First-principles data

r2SCAN gives Ta3NbC4 [Cmmm, No. 65] a θ_D^el of 618.7 K. PBEsol predicts that 2H-SiGe has a θ_D^el of 453.7 K. PBEsol gives anti-CdCl2-type dicesium oxide (P = 3 GPa) a θ_D^el of 148.3 K. PET-OMAD-S (machine-learned potential) gives GaBAs2 [P-4m2, No. 115] a θ_D^el of 413.3 K. Experimentally, Zr (P63/mmc) has a Debye temperature of 290 K (calorimetric, limit T to 0 K). r2SCAN gives zirconium [Fm-3m, No. 225] a θ_D^el of 267.2 K. PBEsol predicts that AlB2-type yttrium diboride has a θ_D^el of 800.3 K. Experiment gives CdTe (sphalerite, F-43m) a Debye temperature of 163 K (0 K). PBEsol gives wurtzite cadmium(II) telluride [P63mc, No. 186] a θ_D^el of 158.8 K. In experiments on Li (bcc, Im-3m), the Debye temperature is 335 K (calorimetric, low-temperature limit). PET-OMAD-S (machine-learned potential) predicts that 9R elemental lithium has a θ_D^el of 356.2 K. Experimentally, Pb (Fm-3m) has a Debye temperature of 105 K (0 K, from elastic constants). PBEsol predicts that hcp Pb [P63/mmc] has a θ_D^el of 106.6 K. PBE gives ScInN2 [P4/mmm, No. 123] a θ_D^el of 600.1 K. PBEsol gives ScMgGe [P63/mmc, No. 194] a θ_D^el of 425.4 K. PBEsol gives HgMgS2 [P3m1, No. 156] a θ_D^el of 207.8 K. PBEsol predicts that SnSi3 [P3m1, No. 156] (+1% biaxial strain parallel to (0001)) has a θ_D^el of 389.0 K. In the lab, YCu (Pnma) shows a Debye temperature of 260 K (calorimetric, calorimetry 2-80 K). PBEsol predicts that CsCl-type YCu has a θ_D^el of 300.6 K. PET-OMAD-S (machine-learned potential) gives Ga3AlAs4 [R3m] a θ_D^el of 321.4 K. LDA gives Mg2PI [R-3m, No. 166] a θ_D^el of 321.8 K. Measurements on Mg (P63/mmc) find a Debye temperature of 318 K (moderate-temperature value). PBEsol gives hcp elemental magnesium a θ_D^el of 394.2 K. PET-OMAD-S (machine-learned potential) predicts that Cs3NaI4 [Pm-3m, No. 221] has a θ_D^el of 99.02 K. revPBE predicts that MgZnSe2 [P3m1, No. 156] has a θ_D^el of 242.2 K. As measured, Os (P63/mmc) at ambient pressure has a Debye temperature of 500 K (0 K). PBEsol gives hexagonal close-packed osmium (P = 6 GPa) a θ_D^el of 494.2 K. Experimentally, ZnS (phase not stated) has a Debye temperature of 325 K (high-temperature limit). PBEsol predicts that wurtzite ZnS [P63mc] has a θ_D^el of 352.7 K. PBEsol gives VNbCN [P3m1, No. 156] a θ_D^el of 725.9 K. r2SCAN gives IrCu [P-6m2] a θ_D^el of 341.2 K. PBEsol predicts that WGeTi [I4mm, No. 107] has a θ_D^el of 409.2 K. PBE predicts that Cu3AgI4 [P-43m, No. 215] has a θ_D^el of 152.9 K. PBEsol predicts that HfMoN2 [P-6m2] has a θ_D^el of 508.0 K. r2SCAN predicts that Mo2AsP [P-6m2, No. 187] has a θ_D^el of 533.3 K. Experiment gives ZnTe (F-43m) a Debye temperature of 223 K. PBEsol predicts that wurtzite zinc telluride [P63mc, No. 186] has a θ_D^el of 222.8 K. PBEsol predicts that MgSiS3 [R-3, No. 148] has a θ_D^el of 510.9 K. PBEsol gives WAlN2 [P3m1] a θ_D^el of 504.4 K. r2SCAN predicts that MoVC [P3m1, No. 156] (in the TaVC lattice) has a θ_D^el of 604.3 K. As measured, NbB2 (P6/mmm) has a Debye temperature of 701 K. PBEsol gives AlB2-type niobium diboride a θ_D^el of 890.1 K.